We ran r2SCAN+rVV10 on ThTe2 in Immm, No. 71 and found that its cell volume per atom is 32 A^3/atom.
We ran r2SCAN+U on Mn4AlF15 in C2/c and found that its cell volume per atom is 12 A^3/atom.
When Cs2AgW(SH)S4 in Pmm2, No. 25 is calculated with DFT-HSE06, the cell volume per atom is 35 A^3/atom.
We ran DFT-r2SCAN on Sc2Rh3In in P-3m1, No. 164 and found that its cell volume per atom is 16 A^3/atom.
When Mg3SiPN5 in P2_1/c, No. 14 is calculated with r2SCAN+rVV10, the cell volume per atom is 11 A^3/atom.
We ran r2SCAN+U on NiAl5O6(OH)6 in Pmc21 and found that its cell volume per atom is 7 A^3/atom.
When ordered HfNbMn3Ga0.5Al0.5 in P-3m1, No. 164 is calculated with DFT-r2SCAN, the cell volume per atom is 15 A^3/atom.
We ran DFT-r2SCAN on TcCo3 in P6_3/mmc, No. 194 and found that its cell volume per atom is 11 A^3/atom.
When NiCoAlO4 in I-42d, No. 122 is calculated with DFT-r2SCAN, the cell volume per atom is 9 A^3/atom.
We ran DFT-r2SCAN on NdHfAl2 in R-3m, No. 166 and found that its cell volume per atom is 22 A^3/atom.
We ran r2SCAN+rVV10 on Zn3TeSe2O4 in P1, No. 1 and found that its cell volume per atom is 17 A^3/atom.
We ran DFT-r2SCAN on CuScGaPN4 in I-4 and found that its cell volume per atom is 11 A^3/atom.
When In2WN4 in Pmn2_1, No. 31 (no spin) is calculated with DFT-r2SCAN, the cell volume per atom is 17 A^3/atom.
We ran DFT-r2SCAN on CuZnO2 in C2/m, No. 12 and found that its cell volume per atom is 10 A^3/atom.
When Mn2PdBi2 in C2/m, No. 12 is calculated with r2SCAN+rVV10, the cell volume per atom is 21 A^3/atom.
When Ni2RhIn in F-43m is calculated with DFT-r2SCAN, the cell volume per atom is 14 A^3/atom.
When Sr3PtN2S2 in P-1, No. 2 is calculated with DFT-r2SCAN, the cell volume per atom is 23 A^3/atom.
When Ba2CuZrN3 in Cmce is calculated with DFT-r2SCAN, the cell volume per atom is 19 A^3/atom.
We ran DFT-r2SCAN on SrAuSnF7 in Ima2 and found that its cell volume per atom is 15 A^3/atom.
When Cd2SiO4 in I4/mmm, No. 139 is calculated with DFT-r2SCAN, the cell volume per atom is 10 A^3/atom.
When Ba5C2F2 in P2_1/m, No. 11 is calculated with DFT-r2SCAN, the cell volume per atom is 34 A^3/atom.
When Cr4Si3 in C2/m, No. 12 is calculated with DFT-r2SCAN, the cell volume per atom is 15 A^3/atom.
When CuGaO2 in Pna21 is calculated with r2SCAN+U+rVV10, the cell volume per atom is 12 A^3/atom. Measurements on CuGaO2 (Pna21) find a volume of 11.90 Å³/atom (293 K, diffraction).
We ran DFT-r2SCAN on Li22Cu4O13 in I4/m and found that its cell volume per atom is 9 A^3/atom.